Simulation summary

orthorhombic ruthenium iridium oxide (RuIrO4) (space group Cmmm, #65)
functional: r2SCAN
Curie Weiss temperature: 130 K

CrV4S8 (space group P63/mmc)
functional: r2SCAN
Curie Weiss temperature: -114 K

hexagonal Nb2V3Fe intermetallic (space group P6_3/mmc, #194)
functional: r2SCAN
Curie Weiss temperature: 85 K

orthorhombic strontium manganese oxide (Sr2Mn2O5) (space group Pbam, #55)
functional: r2SCAN
Curie Weiss temperature: -138 K
magnon bandwidth: 88 meV
fastest magnon speed: 17 km/s

monoclinic EuN2H6Br2 (space group C2/m, #12)
functional: r²SCAN+U
Curie Weiss temperature: 2.0 K

CaLa5Zn6 (space group Cmmm)
functional: r2SCAN
Curie Weiss temperature: 34 K

ZrMn4Si2 (space group P42/mnm)
functional: r2SCAN
Curie Weiss temperature: -1420 K

rhombohedral zinc iron chromium oxide (Zn2FeCr3O8) (space group R-3m, #166)
functional: r2SCAN
Curie Weiss temperature: -262 K

Sc6MnAl2 (space group P-62m)
functional: r2SCAN
Curie Weiss temperature: 522 K

orthorhombic Ti3Al (trititanium aluminide) (space group Pmmn, #59)
functional: r2SCAN
Curie Weiss temperature: 71 K

hexagonal europium gold antimonide (EuAuSb) (space group P6_3/mmc, #194)
functional: r²SCAN+U
Curie Weiss temperature: -12 K
expt.: Curie-Weiss temperature = -3.9 K (along c, from the magnetic susceptibility, on a single crystal)

cubic Sr3Co4Sn4 intermetallic (space group I-43m, #217)
functional: r2SCAN
Curie Weiss temperature: 65 K